IrS2 in P63/mmc was studied in rev-vdW-DF2, where its density of states within about 0.2 eV of the Fermi level equals 0.799 states/eV per atom.

Zn2SSe in P-4m2, #115 ((001) biaxial strain, ε = -2.4%) was studied in HSE06@PBE, where its calculated band gap equals 2.74 eV.

orthorhombic LaInO3 in Pnma (+1% biaxial strain in the (001) plane) was studied in DFT-r2SCAN, where its calculated smallest direct gap equals 3.197 eV.

Within EAM (force field), intermetallic Fe3Co2Ni7 in P-4m2, #115 is found to have a volume of 11.1 Å³/atom.

YScGaN3 (yttrium scandium gallium nitride) in P3m1, #156 ((0001) biaxial strain, ε = -1.2%) was studied in DFT-PBEsol (remark: without LO-TO splitting), where its top optical phonon equals 626 cm-1.

HfWN2 (hafnium tungsten nitride) in P3m1, #156 was studied in PET-OMat-S (machine-learned potential), where its bulk modulus equals 207 GPa.

In3GaP4 (indium gallium phosphide) in Cm, #8 ((001) biaxial strain, ε = +1.5%) was studied in DFT-PBE, where its hole mass (harmonic mean over directions) equals 0.123 m_e, its energy relative to the unstrained cell equals 3.780 meV/atom and its mean in-plane stress, positive in tension equals 1.623 GPa.

half-Heusler MgLiAs (+1.5% axial strain in the [001] direction) was studied in PBE+D2, where its volume equals 19.3 Å³/atom.

HfWO5 (hafnium tungsten oxide) in Pm, #6 was studied in DFT-PBE (remark: doubtful: it includes the strain energy of another functional's geometry), where its energy of formation equals -2.65 eV/atom.

Zn2Sc2O5 (zinc scandium oxide) in P6_3/mmc, #194 ((11-20) biaxial strain, ε = -0.75%) was studied in rigid-ion Morse (force field), where its volume equals 12.3 Å³/atom.

sodium lanthanum titanate (NaLaTi2O6) in P4/mmm, #123 ((110) biaxial strain, ε = +2%) was studied in PW91, where its calculated band gap equals 1.93 eV.

HfZr2Ti2N5 (hafnium zirconium titanium nitride) in Immm, #71 ((001) biaxial strain, ε = -0.5%) was studied in PET-OMat-S (machine-learned potential), where its energy relative to the unstrained cell equals 0.829 meV/atom and its mean in-plane stress, positive in tension equals -2.400 GPa.

CdCuO2 (cadmium copper oxide) in P3m1, #156 was studied in PET-OMat-S (machine-learned potential), where its lowest optical phonon at the zone centre (negative if imaginary) equals -110.6 cm⁻¹.

Within rev-vdW-DF2, Al4PBi2Sb in Pmm2, #25 is found to have a calculated smallest direct gap of 0.246 eV.

tantalum pentoxide (Ta2O5) in C2/m, #12 ((100) biaxial strain, ε = -1%) was studied in PET-OMat-S (machine-learned potential), where its energy relative to the unstrained cell equals 1.328 meV/atom and its mean in-plane stress, positive in tension equals -1.210 GPa.

hcp cobalt was studied in WC, where its net moment equals 1.57 μB/atom. In experiments on it, the saturation moment per atom is 1.716 μB (saturation value at 0 K).

Within DFT-HSE06, PbCaTi2O6 (lead calcium titanium oxide) in I-42m, #121 is found to have a calculated smallest direct gap of 3.151 eV.

Within DFT-PBEsol, V2Sc2GeSi in P4mm, #99 is found to have a density of states within about 0.2 eV of the Fermi level of 0.974 states/eV per atom, a spin polarisation near the Fermi level of 3.14 % and a largest spin moment on one atom of 0.173 μB.

CSi4 in R-3m, #166 was studied in DFT (LDA), where its volume equals 15.3 Å³/atom.

Within vdW-DF-C09, TaS2 in R-3m (-1.5% biaxial strain in the (0001) plane, other dimensions held) is found to have a density of states within about 0.2 eV of the Fermi level of 0.447 states/eV per atom, an energy relative to the unstrained cell of 5.625 meV/atom and a mean in-plane stress, positive in tension of -3.462 GPa.

Within DFT-PBEsol, silver aluminum sulfide (AgAlS2) in P3m1, #156 (+2% axial strain in the [1-100] direction) is found to have a volume of 18.0 Å³/atom. Measurements on unstrained AgAlS2 (P3m1) find a volume of 18.14 Å³/atom (diffraction).

Within DFT (LDA), Sr2ZrTiO6 (strontium zirconium titanium oxide) in P4/mmm, #123 (P = 10 GPa) is found to have a volume of 12.1 Å³/atom.

Within CHGNet 0.3.0 (machine-learned potential), L12 PtFe3 in Pm-3m, #221 ((001) biaxial strain, ε = +2%) (remark: without LO-TO splitting) is found to have a top optical phonon of 115 cm-1.

h-barium titanate was studied in rigid-ion Morse (force field), where its volume equals 13.3 Å³/atom. In the lab, BaTiO3 (P63/mmc) shows a volume of 13.21 Å³/atom (296 K, diffraction).

SnZn3O4 (tin zinc oxide) in Cm, #8 was studied in MACE-MPA-0 (machine-learned potential), where its volume equals 13.8 Å³/atom.

Within DFT-PBEsol, a 2D sheet of Ga2SeS (remark: doubtful) is found to have an ionization energy of 5.96 eV.

Within DFT-PBEsol, Mo2TaN3 in P-3m1 (at 1.5 GPa) is found to have a density of states within about 0.2 eV of the Fermi level of 0.518 states/eV per atom.

Within DFT-PBE, VHf3CN3 in I4mm, #107 ((001) biaxial strain, ε = -0.5%) (remark: doubtful) is found to have a strain normal to the (001) plane of 0.277 %.

zinc telluride (ZnTe) ((001) biaxial strain, ε = +1%) was studied in HSE06@PBE, where its calculated band gap equals 1.80 eV. In experiments on unstrained ZnTe (cubic, F-43m), the band gap is 2.28 eV (300 K, direct).

Li2Co3TaO8 (lithium cobalt tantalum oxide) in R-3m, #166 (+2% axial strain along [0001] at fixed cross-section) was studied in DFT-PBEsol, where its mean electron mass equals 1.49 m_e.

Within rev-vdW-DF2, CaGeCl4 in P4/nmm, #129 is found to have a volume of 24.0 Å³/atom.

Fe2MnNiB2 (iron manganese nickel boride) in Fmm2, #42 was studied in DFT-PBE, where its density of states within about 0.2 eV of the Fermi level equals 0.607 states/eV per atom, its spin polarisation near the Fermi level equals 8.66 % and its largest spin moment on one atom equals 2.192 μB.